With DFT (PBE), we obtain for VNbO$_4$ (P2$_1$/c, #14) (antiferromagnetic order between adjacent (001) planes) a volume of 11.2 Å³ per atom.
With DFT (PBEsol), we obtain for LaTaN$_2$O (Fmmm, #69) (+2% uniaxial deformation along [010]) a volume of 13.1 Å³ per atom.
Calculations on wurtzite gallium phosphide (+2.4% uniaxial deformation along [11$\bar{2}$0]) with PET-OMAD-S (machine-learned potential) yield a volume of 20.3 Å³ per atom. In the lab, unstrained GaP (F-43m) shows a volume of 20.24 Å³/atom (diffraction).
With PBE+D3(BJ), we obtain for InGa3S4 (P3m1) (-1.5% uniaxial strain along [1-100]) a volume of 22.5 Å³ per atom.